Computed values

Mg2YAs2 (space group P-3m1, no. 164) | PBEsol | crystallographic density Dx: 4.374 g/cm3 | average nearest-neighbour interatomic distance: 2.680 angstrom | a: 4.294 angstrom | lattice parameter c: 6.833 angstrom | ⟨d⟩ from the Y site to its 6 NNs: 2.982 angstrom
CoGa2Se4 (space group I-42m, no. 121), +1.5% biaxial strain in the (001) plane | TASK | largest on-site spin moment: 2.495 μ_B
Ga2BiSbS4 (space group P2) | PBEsol | electronic DOS in a window of about ±0.4 eV centered on the Fermi energy: 0.127 states/eV per atom | Voigt–Reuss–Hill shear modulus: 19.76 GPa | Hill Young's modulus EH: 54.44 GPa | highest zone-center phonon frequency of the computed cell: 345.0 1/cm | Poisson's ratio from the Hill-averaged bulk and shear moduli: 0.377 | polycrystalline longitudinal elastic wave velocity vl: 4.192 km/s
Ga2AlP3 (space group I-4m2), +3% biaxial strain in the (001) plane | HSE06 | calculated Eg (direct): 2.067 eV
PdAgCu (space group P3m1, no. 156) | LDA | electronic DOS in a window of about ±0.2 eV centered on the Fermi energy: 0.392 states/eV per atom | average Fermi velocity: 7.629 10⁵ m/s
Cs2PbBr3I (space group I4mm, no. 107) | PBEsol | direction-averaged hole mass mh (harmonic mean): 0.292 m_e
Bi2SSeTe (space group P2_1/m, no. 11) | SCAN (remark: doubtful: it includes the strain energy of another functional's geometry) | ΔHf: -0.26 eV/atom
YWN3 (space group R3c, no. 161), -3% uniaxial strain along [11-20] | rev-vdW-DF2 | average volume per atom: 12.0 Å³/atom
B19 WIr (space group Pmma), +1.5% biaxial strain in the (100) plane | PBEsol (remark: without LO-TO splitting) | ω_max(Γ): 185 1/cm
ordered CdSe0.25Te0.75 (space group Cmmm, no. 65) | GAM | ΔHf: -0.16 eV/atom
β-trisilicon tetranitride (space group P6_3/m, no. 176), +1% biaxial strain in the (0001) plane | PET-OMat-S (machine-learned potential) | average volume per atom: 10.8 Å³/atom; vs experiment: unstrained Si3N4 (P63/m): volume = 10.39 Å³/atom (200 K, diffraction)
ordered AlP0.5Sb0.5 (space group C2/m, no. 12) | HSE06 | lowest zone-center optical phonon frequency (negative if imaginary): 107.9 1/cm
IrN2 (space group P21/c), +1.2% uniaxial strain along [010] | GLLB-SC | calculated VBM–CBM gap: 0.69 eV
CsRbNa2Ti2O6 (space group Amm2), +1.2% uniaxial strain along [100] | PBE0-1/3 | calculated VBM–CBM gap: 6.87 eV
MoSi4C5 (space group P3m1, no. 156) | PBEsol+DMFT | calculated VBM–CBM gap: 0.00 eV
Sc4As3S (space group Cmmm, no. 65) | WC | electronic DOS in a window of about ±0.2 eV centered on the Fermi energy: 0.245 states/eV per atom
TiGeO4 (space group Cmmm, no. 65), at 10 GPa | rigid-ion Morse (force field) | average volume per atom: 9.6 Å³/atom
CoPdAg2In (space group P3m1, no. 156), +2.4% biaxial strain in the (0001) plane, other dimensions held | r2SCAN (remark: without LO-TO splitting) | ω_max(Γ): 187 1/cm
Rb2TlInBr4 (space group P2/m, no. 10) | HSE06 | calculated Eg (direct): 3.566 eV
ordered Ge0.5Sn0.5 (space group P-6m2, no. 187) | HLE17 | calculated VBM–CBM gap: 0.00 eV
LiScRhSb (space group F-43m, no. 216) | mBEEF | direction-averaged hole mass mh (harmonic mean): 0.332 m_e
SrSbN (space group P2_1/m, no. 11) | PET-OMAD-S (machine-learned potential) | highest zone-center phonon frequency of the computed cell: 650.7 1/cm
ordered AlTe0.25Se0.25S0.5 (space group R3m, no. 160), at 2 GPa | r2SCAN+D3(BJ) | average volume per atom: 23.4 Å³/atom
ordered In0.75Ga0.25P0.75As0.25 (space group Amm2, no. 38), +3% biaxial strain in the (001) plane | r2SCAN | calculated VBM–CBM gap: 0.55 eV
YAu2Si2 (space group I4/mmm, no. 139) | PET-OMat-S (machine-learned potential) | lowest zone-center optical phonon frequency (negative if imaginary): 45.82 1/cm
Al5N3O3 (space group Pmm2) | HSE06 | ΔHf: -2.15 eV/atom
Ta3Nb2CN4 (space group P-6m2, no. 187) | r2SCAN | ΔHf: -1.14 eV/atom
silver niobium oxide (AgNbO3) (space group P4mm, no. 99) | r2SCAN | median optical transition energy: 6.070 eV
CaSrGaSi (space group Amm2, no. 38) | vdW-DF | electronic DOS in a window of about ±0.2 eV centered on the Fermi energy: 0.355 states/eV per atom
Be2SiCN4 (space group I212121) | r2SCAN | ε(0): 8.2
In3N2As (space group P3m1, no. 156) | MACE-MPA-0 (machine-learned potential) | lowest zone-center optical phonon frequency (negative if imaginary): 23.25 1/cm
zinc silicon diarsenide (ZnSiAs2) (space group R3m, no. 160), at 6 GPa | HSE12 | average volume per atom: 20.4 Å³/atom